Simulation summary

TaNbP2 (space group Pc), under biaxial strain of +3% in the (001) plane by SevenNet-l3i5 (machine-learned potential) => V/N 16.5 Å3/atom
KLaTi2O6 (space group Amm2), shear strain of +2.25% between the [100] and [001] directions by GGA-PBE => strain-induced change in total energy 1.651 meV per atom, shear stress σs 1.948 GPa
GeSb2Se4 (space group I-4m2) by GGA-PBE => formation energy from the elements -0.16 eV atom⁻¹
CoPtPdNi (space group Pm), -1% biaxial strain in the (001) plane by GGA-PBEsol => V/N 12.7 Å3/atom
TaSn2S6 (space group P-3m1) by LAK => theoretical electronic band gap 0.00 eV
HfZrCl8 (space group P2) by PBE+D3(BJ) => theoretical electronic band gap 3.58 eV
dinickel silicide (space group Fm-3m) by r2SCAN meta-GGA => K0 185 GPa; vs experimental value: Ni2Si (Pbnm, Pnma): bulk modulus = 147 GPa (third-order Birch-Murnaghan fit to 75 GPa, X-ray diffraction)
HZO (space group P-4m2), shear strain of +3.6% between the [001] and [110] directions by AM05 => strain-induced change in total energy 1.075 meV per atom, shear stress σs 0.919 GPa
Sc2InAlN4 (space group Cmmm) by HSE06 hybrid DFT => theoretical electronic band gap 2.08 eV
RuPd2Ni3Si3 (space group Amm2), under biaxial strain of +1.5% in the (001) plane by SevenNet-l3i5 (machine-learned potential) => strain-induced change in total energy 3.683 meV per atom, average in-plane normal stress (+ tensile, − compressive) 3.095 GPa
Ge5SiN8 (space group R-3m), under biaxial strain of +3% in the (0001) plane by GGA-PBE => me* 0.19 m0
Ba3ZrTi2O9 (space group P4/mmm) by revPBE (remark: doubtful: it includes the strain energy of another functional's geometry) => formation energy from the elements -2.96 eV atom⁻¹
cubic BaZrO3 (space group Pm-3m), -2.4% uniaxial strain along [110] by PW91 => theoretical electronic band gap 3.04 eV; vs experimental value: unstrained BaZrO3 (Pm-3m): band gap = 4.97 eV (powder, 295 K, diffuse reflectance)
lead chloride, two-dimensional structure by r2SCAN meta-GGA => direction-averaged hole mass mh (harmonic mean) 1.797 m0, average in-plane Young's modulus Y2D 17.24 N/m
Ga2SeS (space group P3m1), +3% [1-100] uniaxial strain, lateral dimensions fixed by PBE+D3(BJ) => me* 0.16 m0
InAl3O6 (space group Cm), under biaxial strain of +0.5% in the (001) plane by GGA-PBE => me* 0.33 m0
NbTaC2 (space group R-3m) by GGA-PBE => V/N 11.3 Å3/atom
corundum vanadium sesquioxide, under biaxial strain of -1% in the (10-10) plane by GGA-PBEsol => net magnetization 0.43 μB/atom
Ti4CoNi3Si4 (space group Pm) by optB86b-vdW => theoretical electronic band gap 0.00 eV
CdHgBr2I2 (space group P-4m2), +3% equibiaxial strain in (001), other strain components zero by PBE+D3(BJ) (remark: doubtful) => mean clamped-ion dielectric constant 4.762
V2MnNi3Ga2 (space group Pn-3m) by GGA-PBE => formation energy from the elements -0.26 eV atom⁻¹
TaRu2N3 (space group P-6m2) by GGA-PBE => density of electronic states g(E) within roughly 0.2 eV on either side of the Fermi level 0.950 states/eV per atom
MnFeCoIn (space group F-43m) by PET-OMat-S (machine-learned potential) => minimum optical phonon frequency ω_min at the Γ point (imaginary modes negative) 160.1 cm⁻¹
wurtzite AlN (space group P63mc) by PBE+D3 => V/N 10.4 Å3/atom; vs experimental value: volume = 10.43 Å³/atom (diffraction)
RuCoNiSi6 (space group Imm2), under biaxial strain of +0.5% in the (001) plane by GGA-PBE => density of electronic states g(E) within roughly 0.2 eV on either side of the Fermi level 0.384 states/eV per atom, strain-induced change in total energy 0.516 meV per atom, average in-plane normal stress (+ tensile, − compressive) 1.164 GPa
BaPbSn2O6 (space group Amm2) by GGA-PBE => me* 0.22 m0
ZnSiSe3 (space group Cm), at 0.5 GPa by rVV10 => lattice parameter a 14.66 Å, unit-cell edge length b 3.615 Å, lattice parameter c 9.146 Å, ρ_calc 4.547 g/cc, mean distance to the closest neighbouring atom 2.397 Å, shortest Si–neighbor distance in the first coordination shell 2.309 Å
CrSiTe3 (space group R-3) by rev-vdW-DF2 => V/N 27.3 Å3/atom
Zr2Ti2VN5 (space group R-3m), +1.6% biaxial strain in the (0001) plane, other dimensions held by r2SCAN+rVV10 => density of electronic states g(E) within roughly 0.2 eV on either side of the Fermi level 0.488 states/eV per atom
K4ZnPAs (space group R3m) by MACE-MPA-0 (machine-learned potential) => V/N 35.7 Å3/atom
lanthanum zinc titanate (space group R-3) by HSE03 => theoretical electronic band gap 4.47 eV; vs experimental value: La2ZnTiO6 (P21/c): band gap = 3.9 eV (powder, diffuse reflectance)
copper aluminum ditelluride (space group R-3m) by PET-MAD-S 1.6 (machine-learned potential) => isotropic shear modulus μ (Hill approximation) 21.42 GPa, Young's modulus (Voigt–Reuss–Hill average) 57.68 GPa, elastic stiffness coefficient c11 102.9 GPa, elastic stiffness coefficient c12 43.43 GPa, elastic stiffness coefficient c13 42.09 GPa, elastic stiffness coefficient c33 101.8 GPa